Computed values

hexagonal MoSeTe in P63mc, hexagonal by rSCAN (remark: doubtful: it includes the strain energy of another functional's geometry) -> formation energy -0.5 eV/atom
trigonal Al3PAsSb in P3m1, trigonal by MACE-MPA-0 (machine-learned potential) -> formation energy -0.4 eV/atom
Hf2TiN2 in P2/m by PET-MAD-S 1.6 (machine-learned potential) -> formation energy -1.6 eV/atom
cubic Co3Ir in Pm-3m, cubic by r2SCAN+rVV10 (remark: doubtful: it includes the strain energy of another functional's geometry) -> formation energy 0.0 eV/atom
orthorhombic ScTiN2 in Pmmn, orthorhombic by MACE-MPA-0 (machine-learned potential) -> formation energy -1.9 eV/atom
monoclinic Pd2Ni3Ir3Si8 in Cm, monoclinic by PBE (remark: doubtful: it includes the strain energy of another functional's geometry) -> formation energy -0.6 eV/atom
P2-NaCoO2 in P63/mmc, hexagonal by PBE -> formation energy -1.3 eV/atom
monoclinic Ti4MoWNi2Si8 in Cm, monoclinic by PBE -> formation energy -0.4 eV/atom
monoclinic TiSiN2O in Cc, monoclinic by SevenNet-l3i5 (machine-learned potential) -> formation energy -1.7 eV/atom
rhombohedral La4AlGa3O12 in R-3, rhombohedral by PBE+D3 (remark: doubtful: it includes the strain energy of another functional's geometry) -> formation energy -2.8 eV/atom
BiSbI6, 2D sheet by PBEsol -> formation energy -0.6 eV/atom
Ga2AlN2As in P3m1 by PET-OMat-S (machine-learned potential) -> formation energy -0.4 eV/atom
Nb6SiC2N3 in Amm2 by optB88-vdW (remark: doubtful: it includes the strain energy of another functional's geometry) -> formation energy -0.6 eV/atom
rhombohedral BeGeAs2 in R3m, rhombohedral by SevenNet-l3i5 (machine-learned potential) -> formation energy -0.2 eV/atom
LiSr2ReO6 in I4/m by r²SCAN (remark: doubtful: it includes the strain energy of another functional's geometry) -> formation energy -2.6 eV/atom
monoclinic ordered MoTe0.5S1.5 in Cm, monoclinic, 2D sheet, 1L by PBE+D3(BJ) -> formation energy -0.7 eV/atom
LaSn2Pb in P4/mmm by WC (remark: doubtful: it includes the strain energy of another functional's geometry) -> formation energy -0.6 eV/atom
HfSTe in P63mc by PET-OMAD-S (machine-learned potential) (remark: doubtful: it includes the strain energy of another functional's geometry) -> formation energy -1.1 eV/atom
orthorhombic GaAl5As6 in Pmm2, orthorhombic by PET-OMAD-S (machine-learned potential) -> formation energy -0.4 eV/atom
tetragonal LaPd2Sb2 in P4/nmm, tetragonal by PBE -> formation energy -0.9 eV/atom
Li4Bi2NbSbO12 in Imm2 by MACE-MPA-0+D3(BJ) (machine-learned potential) -> formation energy -1.6 eV/atom
hexagonal Ta2N in P-31m, trigonal by r2SCAN+rVV10 (remark: doubtful: it includes the strain energy of another functional's geometry) -> formation energy -1.1 eV/atom; vs experimental value: formation enthalpy = -270.7 kJ/mol (298.15 K, combustion bomb calorimetry)
monoclinic NaAgLi2H8N4 in C2, monoclinic by PBEsol -> formation energy -0.4 eV/atom
hexagonal BN in P-6m2, hexagonal, 2D sheet, 1L by LDA -> formation energy -1.5 eV/atom
HfTiS2Se2 in Pm by RPBE (remark: doubtful: it includes the strain energy of another functional's geometry) -> formation energy -1.3 eV/atom
monoclinic ordered Mg0.5Zn0.5O in C2/m, monoclinic by PBEsol -> formation energy -2.1 eV/atom
tetragonal IrNiCuAl3 in P4mm, tetragonal by BLYP (remark: doubtful: it includes the strain energy of another functional's geometry) -> formation energy -0.6 eV/atom
orthorhombic ordered InBr0.5I0.5 in Amm2, orthorhombic, 2D sheet, 1L by LDA -> formation energy -0.7 eV/atom
Ir2NiSi6 in Immm by LDA -> formation energy -0.5 eV/atom
Ga3Te2Se, 2D sheet by PBEsol -> formation energy -0.4 eV/atom
cubic ordered Al0.75Ga0.25As in P-43m, cubic by r²SCAN -> formation energy -0.6 eV/atom
orthorhombic PdNiGe2 in Pmc21, orthorhombic by PBE (remark: doubtful: it includes the strain energy of another functional's geometry) -> formation energy -0.3 eV/atom